First-principles data

Task: estimate the DFT-PBEsol result for ScGaAlN3 (space group I4mm) (+3% shear strain between [110] and [001]) (remark: without LO-TO splitting).
Answer: highest-frequency Γ mode without LO–TO splitting 711 cm⁻¹

Q: What does PET-OMAD-S (machine-learned potential) give for AuCu3-type YIn3 (space group Pm-3m, no. 221) (remark: without LO-TO splitting)?
A: The highest-frequency Γ mode without LO–TO splitting is 163 cm⁻¹.

Q: What does DFT (LDA) give for MgAgBi (space group F-43m) (remark: without LO-TO splitting)?
A: The highest-frequency Γ mode without LO–TO splitting is 167 cm⁻¹.

Task: estimate the AM05 result for YSe (yttrium monoselenide) (space group Fm-3m, no. 225) (on the lattice of YS) (remark: without LO-TO splitting).
Answer: highest-frequency Γ mode without LO–TO splitting 268 cm⁻¹

Q: What does DFT-PBEsol give for rhombohedral YOF (space group R-3m) (remark: without LO-TO splitting)?
A: The highest-frequency Γ mode without LO–TO splitting is 482 cm⁻¹.

Task: estimate the SevenNet-0 (machine-learned potential) result for MgGeO2 (space group R-3m, no. 166) (remark: without LO-TO splitting).
Answer: highest-frequency Γ mode without LO–TO splitting 647 cm⁻¹

Task: estimate the DFT-PBEsol result for antifluorite sodium telluride (remark: without LO-TO splitting).
Answer: highest-frequency Γ mode without LO–TO splitting 156 cm⁻¹

Task: estimate the DFT (r2SCAN) result for β-cobalt aluminide (remark: without LO-TO splitting).
Answer: highest-frequency Γ mode without LO–TO splitting 348 cm⁻¹

Q: What does DFT-PBEsol give for Ca2ZnP2 (space group I4/mmm, no. 139) (remark: without LO-TO splitting)?
A: The highest-frequency Γ mode without LO–TO splitting is 421 cm⁻¹.

Q: What does PET-OMAD-S (machine-learned potential) give for 2H-silicon carbide (remark: without LO-TO splitting)?
A: The highest-frequency Γ mode without LO–TO splitting is 839 cm⁻¹.
Measurements on SiC (3-layer polytype, F-43m) find a highest zone-centre phonon of 795 cm⁻¹ (Raman).

Q: What does DFT-PBEsol give for RbO3Br (space group R3m, no. 160) (+0.5% biaxial strain in the (0001) plane) (remark: without LO-TO splitting)?
A: The highest-frequency Γ mode without LO–TO splitting is 772 cm⁻¹.

Task: estimate the DFT-PBEsol result for YAlN2 (space group P3m1) (remark: without LO-TO splitting).
Answer: highest-frequency Γ mode without LO–TO splitting 705 cm⁻¹

Task: estimate the PET-OMAD-S (machine-learned potential) result for LiCu2Al (space group Fm-3m, no. 225) (remark: without LO-TO splitting).
Answer: highest-frequency Γ mode without LO–TO splitting 431 cm⁻¹

Task: estimate the rev-vdW-DF2 result for LiPb2Sn (space group Fm-3m, no. 225) (remark: without LO-TO splitting).
Answer: highest-frequency Γ mode without LO–TO splitting 153 cm⁻¹

Q: What does PET-OMAD-S (machine-learned potential) give for hcp scandium (-4.5% uniaxial strain along [0001], other dimensions held) (remark: without LO-TO splitting)?
A: The highest-frequency Γ mode without LO–TO splitting is 228 cm⁻¹.
Experimentally, unstrained Sc (P63/mmc) has a highest zone-centre phonon of 230.5 cm⁻¹ (inelastic neutron scattering).

Q: What does PET-OMAD-S (machine-learned potential) give for cubic gallium arsenide (at 4 GPa) (remark: without LO-TO splitting)?
A: The highest-frequency Γ mode without LO–TO splitting is 276 cm⁻¹.
In the lab, GaAs (F-43m) at ambient pressure shows a highest zone-centre phonon of 269.1 cm⁻¹ (polycrystal, 295 K, micro-Raman).

Task: estimate the DFT-PBEsol result for wurtzite zinc sulfide (remark: without LO-TO splitting).
Answer: highest-frequency Γ mode without LO–TO splitting 337 cm⁻¹
Experiment gives ZnS (F-43m) a highest zone-centre phonon of 277 cm⁻¹ (Raman scattering at room temperature).

Task: estimate the DFT-PBEsol result for rock-salt BaSe (space group Fm-3m) (remark: without LO-TO splitting).
Answer: highest-frequency Γ mode without LO–TO splitting 108 cm⁻¹
In experiments on it, the highest zone-centre phonon is 100 cm⁻¹ (infrared reflection TO mode).

Q: What does DFT-PBEsol give for antifluorite lithium selenide (at 4 GPa) (remark: without LO-TO splitting)?
A: The highest-frequency Γ mode without LO–TO splitting is 397 cm⁻¹.

Task: estimate the PET-OMAD-S (machine-learned potential) result for CdHgSSe (space group P3m1, no. 156) (remark: without LO-TO splitting).
Answer: highest-frequency Γ mode without LO–TO splitting 246 cm⁻¹

Task: estimate the PET-OMAD-S (machine-learned potential) result for zinc blende ZnTe (at 1.5 GPa) (remark: without LO-TO splitting).
Answer: highest-frequency Γ mode without LO–TO splitting 193 cm⁻¹
When ZnTe (zinc blende, F-43m) at ambient pressure is measured, the highest zone-centre phonon is 177 cm⁻¹ (single crystal, 300 K, off-resonance Raman).

Q: What does DFT-PBEsol give for Sr2NH (strontium nitride hydride) (space group R-3m, no. 166) (remark: without LO-TO splitting)?
A: The highest-frequency Γ mode without LO–TO splitting is 698 cm⁻¹.

Task: estimate the DFT-PBEsol result for TaTiC (space group P3m1) (remark: without LO-TO splitting).
Answer: highest-frequency Γ mode without LO–TO splitting 645 cm⁻¹

Q: What does DFT-PBEsol give for InGaO2 (space group R-3m, no. 166) (remark: without LO-TO splitting)?
A: The highest-frequency Γ mode without LO–TO splitting is 615 cm⁻¹.

Q: What does DFT-PBEsol give for NiAs-type rhodium monotelluride (remark: without LO-TO splitting)?
A: The highest-frequency Γ mode without LO–TO splitting is 209 cm⁻¹.

Q: What does PET-MAD-S 1.6 (machine-learned potential) give for Ta3HfC4 (space group Pm-3m, no. 221) (remark: without LO-TO splitting)?
A: The highest-frequency Γ mode without LO–TO splitting is 623 cm⁻¹.

Task: estimate the PET-OMAD-S (machine-learned potential) result for L21 HfNi2Al (remark: without LO-TO splitting).
Answer: highest-frequency Γ mode without LO–TO splitting 283 cm⁻¹

Task: estimate the PET-OMAD-S (machine-learned potential) result for Sc2BGe2 (space group I4/mmm) (remark: without LO-TO splitting).
Answer: highest-frequency Γ mode without LO–TO splitting 820 cm⁻¹

Q: What does DFT (r2SCAN) give for TiWAl2 (space group P4/mmm, no. 123) (remark: without LO-TO splitting)?
A: The highest-frequency Γ mode without LO–TO splitting is 320 cm⁻¹.

Q: What does SevenNet-0 (machine-learned potential) give for zinc blende aluminum arsenide (space group F-43m, no. 216) (+4.5% uniaxial strain along [001]) (remark: without LO-TO splitting)?
A: The highest-frequency Γ mode without LO–TO splitting is 285 cm⁻¹.
When unstrained AlAs (zinc blende, F-43m) is measured, the highest zone-centre phonon is 363 cm⁻¹ (Raman).

Q: What does DFT (LDA) give for cubic SrF2 (space group Fm-3m) (-1.6% biaxial strain in the (001) plane) (remark: without LO-TO splitting)?
A: The highest-frequency Γ mode without LO–TO splitting is 322 cm⁻¹.
Experiment gives unstrained SrF2 (fluorite, Fm-3m) a highest zone-centre phonon of 383 cm⁻¹ (300 K).

Q: What does MEAM (force field) give for diamond (carbon) (+1.6% uniaxial strain along [001]) (remark: without LO-TO splitting)?
A: The highest-frequency Γ mode without LO–TO splitting is 747 cm⁻¹.
Experimentally, unstrained C (diamond, Fd-3m) has a highest zone-centre phonon of 1332.3 cm⁻¹ (triply degenerate, only first-order mode, Raman).